Computed values

Q: What does DFT-PBEsol give for ordered Zr0.25Hf0.75C (space group Cmmm) (using the ZrTa3C4 cell parameters)?
A: The room-temperature resistivity is 10.1 micro-ohm cm.

Q: What does DFT-PBEsol give for Ni2Ge (space group P-62m)?
A: The room-temperature resistivity is 13.9 micro-ohm cm.

Task: estimate the DFT-r2SCAN result for VRh (space group Cmcm) (remark: doubtful).
Answer: room-temperature resistivity 56.3 micro-ohm cm

Task: estimate the DFT-r2SCAN result for ZrAuCuIn (space group F-43m).
Answer: room-temperature resistivity 29.0 micro-ohm cm

Task: estimate the DFT-r2SCAN result for CuAl5 (space group P-3m1) (on the lattice of AgAl5).
Answer: room-temperature resistivity 7.5 micro-ohm cm

Q: What does DFT-r2SCAN give for SrMgZrPt2 (space group I-4m2)?
A: The room-temperature resistivity is 48.6 micro-ohm cm.

Task: estimate the DFT-PBEsol result for Ti3Zn (space group I4/mmm).
Answer: room-temperature resistivity 50.2 micro-ohm cm

Task: estimate the DFT-PBEsol result for V2AlC (space group R3m).
Answer: room-temperature resistivity 16.2 micro-ohm cm
Experimentally, V2AlC (P63/mmc) has a resistivity of 25 μΩ cm (300 K).

Q: What does DFT-r2SCAN give for YCuAl (space group C2/m)?
A: The room-temperature resistivity is 35.2 micro-ohm cm.

Task: estimate the DFT-r2SCAN result for Au3Al (space group P-6m2).
Answer: room-temperature resistivity 11.8 micro-ohm cm

Task: estimate the DFT-PBEsol result for Sr2AuIn3 (space group Cm).
Answer: room-temperature resistivity 41.5 micro-ohm cm

Task: estimate the DFT-r2SCAN result for Ti4SiC2S (space group P-6m2).
Answer: room-temperature resistivity 29.0 micro-ohm cm

Q: What does DFT-r2SCAN give for WHfSi2 (space group P21/m)?
A: The room-temperature resistivity is 62.0 micro-ohm cm.

Task: estimate the DFT-PBEsol result for Sc3AlN (space group Cmmm).
Answer: room-temperature resistivity 51.2 micro-ohm cm
Experiment gives Sc3AlN (Pm-3m) a resistivity of 41.2 μΩ cm (single crystal, film, 295 K).

Task: estimate the DFT-r2SCAN result for V6CO2 (space group P-31m).
Answer: room-temperature resistivity 71.8 micro-ohm cm

Task: estimate the DFT-PBEsol result for GaSbAs2 (space group R-3m) (using the GaAlAs2 cell parameters).
Answer: room-temperature resistivity 5.4 micro-ohm cm